Calculated properties

[PBEsol] Ga₂PAs [R3̄m]: DOS near EF (about ±0.2 eV) = 0.459 states/eV per atom, Fermi velocity averaged over the Fermi surface = 8.300 10⁵ m/s, free-carrier plasma energy averaged over all directions = 7.893 eV, unscreened plasma energy in the basal plane = 7.884 eV, Drude plasma frequency for light polarized along c = 7.909 eV, directionally averaged resistivity–mean free path product = 8.288 10⁻¹⁶ Ω m²
[PBEsol] TiMoC [P3m1]: DOS near EF (about ±0.2 eV) = 0.637 states/eV per atom, Fermi velocity averaged over the Fermi surface = 2.080 10⁵ m/s, free-carrier plasma energy averaged over all directions = 2.321 eV, unscreened plasma energy in the basal plane = 2.303 eV, Drude plasma frequency for light polarized along c = 2.356 eV, directionally averaged resistivity–mean free path product = 18.61 10⁻¹⁶ Ω m²
[LDA] B2 PdCu [Pm3̄m], under biaxial strain of +3% in the (110) plane (remark: doubtful): DOS near EF (about ±0.2 eV) = 0.669 states/eV per atom
[LDA (VWN)] hcp elemental cadmium [P6₃/mmc]: DOS near EF (about ±0.2 eV) = 0.229 states/eV per atom, Fermi velocity averaged over the Fermi surface = 13.16 10⁵ m/s, free-carrier plasma energy averaged over all directions = 8.027 eV, unscreened plasma energy in the basal plane = 7.709 eV, Drude plasma frequency for light polarized along c = 8.627 eV, directionally averaged resistivity–mean free path product = 11.81 10⁻¹⁶ Ω m²
[r2SCAN] tetragonal zirconium(II) hydride, under 15 GPa pressure: DOS near EF (about ±0.2 eV) = 0.159 states/eV per atom, Fermi velocity averaged over the Fermi surface = 5.246 10⁵ m/s
[r2SCAN] LiPtAl2 [Fm-3m]: DOS near EF (about ±0.2 eV) = 0.227 states/eV per atom, Fermi velocity averaged over the Fermi surface = 10.51 10⁵ m/s
[PBEsol] TiHfCAs [P4/mmm]: DOS near EF (about ±0.2 eV) = 0.413 states/eV per atom, Fermi velocity averaged over the Fermi surface = 5.446 10⁵ m/s, G_VRH = 104.8 GPa, Hill-averaged Young's modulus = 259.4 GPa, single-crystal elastic constant C11 = 281.7 GPa, single-crystal elastic constant C12 = 134.9 GPa
[LDA] β-Sn [I41/amd], at 1 GPa: DOS near EF (about ±0.2 eV) = 0.452 states/eV per atom, Fermi velocity averaged over the Fermi surface = 13.23 10⁵ m/s, free-carrier plasma energy averaged over all directions = 9.332 eV, unscreened plasma energy in the basal plane = 9.617 eV, Drude plasma frequency for light polarized along c = 8.736 eV, directionally averaged resistivity–mean free path product = 8.160 10⁻¹⁶ Ω m²
[PBE] rock-salt zirconium(IV) carbide [Fm3̄m]: DOS near EF (about ±0.2 eV) = 0.154 states/eV per atom, Fermi velocity averaged over the Fermi surface = 5.622 10⁵ m/s, G_VRH = 163.4 GPa, Hill-averaged Young's modulus = 394.0 GPa, single-crystal elastic constant C11 = 461.9 GPa, single-crystal elastic constant C12 = 103.2 GPa [experimental value: shear modulus = 178 GPa (B1, 300 K), Young's modulus = 400 GPa (B1), C11 = 470 GPa (roughly, at room temperature, from phonon dispersion curves), C12 = 100 GPa (rock salt (B1))]
[vdW-DF-C09] bcc molybdenum, under 5 GPa pressure: DOS near EF (about ±0.2 eV) = 0.621 states/eV per atom, Fermi velocity averaged over the Fermi surface = 8.105 10⁵ m/s
[PBE] AgCuSn3 [P3m1]: DOS near EF (about ±0.2 eV) = 0.402 states/eV per atom
[r2SCAN] AlB2-type tantalum diboride, -3.6% strain applied along the [112̄0] axis: DOS near EF (about ±0.2 eV) = 0.321 states/eV per atom, Fermi velocity averaged over the Fermi surface = 8.973 10⁵ m/s, free-carrier plasma energy averaged over all directions = 9.375 eV, directionally averaged resistivity–mean free path product = 5.682 10⁻¹⁶ Ω m², E_strained − E_unstrained = 20.91 meV per atom, σ (uniaxial, tension positive) = -21.14 GPa
[r2SCAN] ZrMoNb₂N₄ [P6̄m2]: DOS near EF (about ±0.2 eV) = 0.401 states/eV per atom, G_VRH = 168.4 GPa, Hill-averaged Young's modulus = 428.8 GPa, single-crystal elastic constant C11 = 563.7 GPa, single-crystal elastic constant C12 = 198.2 GPa, single-crystal elastic constant C13 = 177.0 GPa
[r2SCAN] HfZr₂N₃ [P3̄m1]: DOS near EF (about ±0.2 eV) = 0.304 states/eV per atom
[PW91] Ti₂Cd [I4/mmm], under biaxial strain of -0.8% in the (001) plane: DOS near EF (about ±0.2 eV) = 0.615 states/eV per atom, Fermi velocity averaged over the Fermi surface = 2.992 10⁵ m/s
[SCAN] AgNi2Sn [Fm-3m]: DOS near EF (about ±0.2 eV) = 0.528 states/eV per atom, Fermi velocity averaged over the Fermi surface = 6.598 10⁵ m/s